Calculated properties

With HSE06+D3(BJ), we obtain for orthorhombic Cl4 O4 Sc3 V1 (Fmm2) a ΔH_f of -3.0 eV atom⁻¹.
With PET-OMat-S (machine-learned potential), we obtain for tetragonal Y-Zr-Al compound Y₄ZrAl₅ (P4/mmm) a ΔH_f of -0.4 eV atom⁻¹.
With DFT-HSE06, we obtain for cubic N3 P1 Sc4 (Pm3̄m) a ΔH_f of -1.6 eV atom⁻¹.
Calculations on tetragonal strontium palladium copper germanide (SrPdCuGe₂) (I4̄m2) with DFT-PBEsol yield a ΔH_f of -0.6 eV atom⁻¹.
With PET-OMAD-S (machine-learned potential), we obtain for tetragonal beryllium magnesium sulfide (BeMg₃S₄) (I4̄2m) a ΔH_f of -1.3 eV atom⁻¹.
Calculations on tetragonal copper indium phosphide (Cu₅InP) (P4/mmm) with DFT-HSE06 (remark: doubtful: it includes the strain energy of another functional's geometry) yield a ΔH_f of -0.1 eV atom⁻¹.
Calculations on tetragonal Cd1 In2 P4 Si1 (I4̄2m) with optB88-vdW (remark: doubtful: it includes the strain energy of another functional's geometry) yield a ΔH_f of -0.2 eV atom⁻¹.
Calculations on CaLaIrCu (Amm2) with PET-MAD-S 1.6 (machine-learned potential) yield a ΔH_f of -0.5 eV atom⁻¹.
With MACE-MPA-0+D3(BJ) (machine-learned potential), we obtain for trigonal As1 H1 Sr1 Zn1 (P3m1) a ΔH_f of -0.8 eV atom⁻¹.
Calculations on hexagonal Sc-Ag-Ga compound ScAgGa (P6̄m2) with MACE-MPA-0 (machine-learned potential) yield a ΔH_f of -0.4 eV atom⁻¹.
With DFT-PBEsol, we obtain for AcAg2BSe2S2 (C2) a ΔH_f of -0.8 eV atom⁻¹.
Calculations on rhombohedral La-Ni-Cu-Zn compound LaNiCuZn (R3m) with DFT-PBEsol yield a ΔH_f of -0.3 eV atom⁻¹.
With DFT-HSE06, we obtain for tetragonal V-W compound V₃W (P4/mmm) a ΔH_f of 0.0 eV atom⁻¹.
With DFT (LDA), we obtain for rhombohedral Co1 La1 Ni1 Se6 Y1 (R3) a ΔH_f of -1.0 eV atom⁻¹.
Calculations on CdZn3Hg2S5Se (Cm) with PET-MAD-S 1.6 (machine-learned potential) yield a ΔH_f of -0.7 eV atom⁻¹.
Calculations on orthorhombic Hg2 Mg1 S1 Se2 (Cmc2₁) with PET-OMat-S (machine-learned potential) yield a ΔH_f of -0.5 eV atom⁻¹.
With DFT-HSE06, we obtain for tetragonal Ba-Y-Pt compound BaYPt₂ (P4/mmm) a ΔH_f of -1.1 eV atom⁻¹.
With MS1, we obtain for Rb3Sc2AlSb3H3 (R3) a ΔH_f of -0.5 eV atom⁻¹.
Calculations on trigonal Ge2 O6 Zr1 (P3̄1m) with SevenNet-l3i5 (machine-learned potential) yield a ΔH_f of -2.2 eV atom⁻¹.
Calculations on trigonal magnesium lead sulfide (MgPb₂S₃) (P3m1) with DFT (LDA) (remark: doubtful: it includes the strain energy of another functional's geometry) yield a ΔH_f of -0.7 eV atom⁻¹.
With PET-OMAD-S (machine-learned potential), we obtain for BaCaBeN2 (Cmcm) a ΔH_f of -0.8 eV atom⁻¹.
Calculations on Ga6P3SbAs2 (Cm) with PBEsol+D3(BJ) yield a ΔH_f of -0.2 eV atom⁻¹.
Experiment gives KCO2H (Cmcm) a formation enthalpy of -679.7 kJ/mol (298.15 K, critically evaluated thermochemical data). Calculations on orthorhombic KCO₂H (Cmcm) with DFT-PBEsol yield a ΔH_f of -1.3 eV atom⁻¹.
Calculations on monoclinic Ge1 Pb1 Si2 Sn4 (Cm) with DFT-HSE06 yield a ΔH_f of 0.2 eV atom⁻¹.